{"compound": "TeO2", "space_group": "Fdd2", "system": "at 10 GPa", "method": "HSE06+BSE", "exciton binding energy (lowest direct state) [eV]": 0.408, "lowest optically allowed excitonic transition energy [eV]": 4.730, "BSE refractive index at 589 nm": 2.426, "expt.": "TeO2 (P41212) at ambient pressure: refractive index 2.27 (at 633 nm)"}
{"compound": "GdOH", "space_group": "No. 129", "method": "HSE06", "average electron effective mass [mₑ]": 0.39}
{"compound": "SrAlF6", "space_group": "No. 225", "method": "r2SCAN", "lowest zone-center optical phonon frequency (negative if imaginary) [cm-1]": 24.78}
{"compound": "InGaZnO4", "space_group": "No. 160", "system": "at 5 GPa", "method": "MS-B86bl", "calculated minimum vertical band gap [eV]": 1.539, "expt.": "InGaZnO4 (R-3m) at ambient pressure: band gap 3.5 eV (single crystal)"}
{"compound": "Zr3PtAl3Si2", "space_group": "No. 189", "method": "LDA", "DOS within ~0.2 eV of E_F [states/eV per atom]": 0.821}
{"compound": "LaCoC2", "space_group": "No. 38", "method": "BEEF-vdW", "remark": "doubtful: it includes the strain energy of another functional's geometry", "ΔE_f [eV atom⁻¹]": -0.3}
{"compound": "Mg2CdZnTe4", "space_group": "No. 115", "system": "at 3 GPa", "method": "WC", "calculated E_g [eV]": 1.6}
{"compound": "Ga4CN2O", "space_group": "No. 121", "system": "fixed Al4CN2O cell", "method": "PBEsol", "lowest zone-center optical phonon frequency (negative if imaginary) [cm-1]": 167.0, "direction-averaged optical dielectric constant": 5.992, "n_∞ (orientational average)": 2.448, "birefringence Δn (n_e − n_o)": -0.003}
{"compound": "AlB2-type CaSi2", "method": "mBEEF", "DOS within ~0.2 eV of E_F [states/eV per atom]": 0.453, "mean Fermi velocity ⟨v_F⟩ [10⁵ m/s]": 7.323}
{"compound": "Mg3ZnSeTe3", "space_group": "R3m", "method": "r2SCAN+D3(BJ)-ATM", "average electron effective mass [mₑ]": 0.17}
{"compound": "Ge2N2O", "space_group": "No. 36", "system": "+3% strain applied along the [010] axis", "method": "MACE-MPA-0 (machine-learned potential)", "average volume per atom [A^3/atom]": 14, "expt.": "unstrained Ge2N2O (Cmc21): volume 13.68 Å³/atom (diffraction)"}
{"compound": "Sn2Hg2STe2Se", "space_group": "Pm", "method": "HSE06", "calculated E_g [eV]": 0.0}
{"compound": "TaNb3Co4Ge4", "space_group": "No. 215", "method": "r2SCAN", "ΔE_f [eV atom⁻¹]": -0.5}
{"compound": "Si3C", "space_group": "No. 44", "system": "-1.5% equibiaxial strain in (001)", "method": "r2SCAN", "lowest zone-center optical phonon frequency (negative if imaginary) [cm-1]": 69.15}
{"compound": "Sc3Ru2Pt", "space_group": "No. 65", "method": "PBEsol", "lowest zone-center optical phonon frequency (negative if imaginary) [cm-1]": 100.9, "EPC constant λ": 0.142, "electron mean free path λ (300 K) [nm]": 23.82}
{"compound": "Ba2GaTaO6", "space_group": "No. 225", "method": "r2SCAN0+SOC", "calculated E_g [eV]": 6.5}